{"compound": "LaScGa2O6", "space_group": "#123", "system": "in the LaYGa2O6 lattice", "method": "PBE", "mean distance to the nearest neighbour [Å]": 2.083, "mean distance from the Sc site to its 12 nearest neighbours [Å]": 2.703}
{"compound": "K2OsCl5Br", "space_group": "I4mm", "system": "+1.5% biaxial strain in the (001) plane", "method": "SevenNet-l3i5 (machine-learned potential)", "volume [Å³/atom]": 29}
{"compound": "Ge2ZrSiO6", "space_group": "#123", "method": "PBE", "calculated band gap [eV]": 1.0}
{"compound": "AlBN2", "space_group": "#156", "system": "(0001)-plane biaxial strain: -2%", "method": "PBEsol", "energy relative to the unstrained cell [meV/atom]": 12.93, "mean in-plane stress, positive in tension [GPa]": -12.88}
{"compound": "WMoSe4", "space_group": "P-6m2", "system": "+1.6% biaxial strain in the (0001) plane", "method": "GW (G₀W₀@LDA)", "calculated band gap [eV]": 1.2, "experiment": "Mo0.5W0.5Se2 (monolayer, P63/mmc): optical gap = 1.63 eV (monolayer, 12 K, photoluminescence)"}
{"compound": "WNbSiGe", "space_group": "Pmm2", "method": "PET-OMAD-S (machine-learned potential)", "shear modulus (Hill average) [GPa]": 59.97, "Young's modulus (Hill average) [GPa]": 161.5, "Poisson's ratio (Hill average)": 0.346, "longitudinal speed of sound in a polycrystal [km/s]": 5.061, "transverse speed of sound in a polycrystal [km/s]": 2.454, "elastic Debye temperature [K]": 327.6}
{"compound": "Rb2HgF4", "space_group": "I4/mmm", "system": "at 1.5 GPa", "method": "r2SCAN", "volume [Å³/atom]": 20}
{"compound": "LuGe2", "space_group": "#65", "method": "r2SCAN", "volume [Å³/atom]": 20}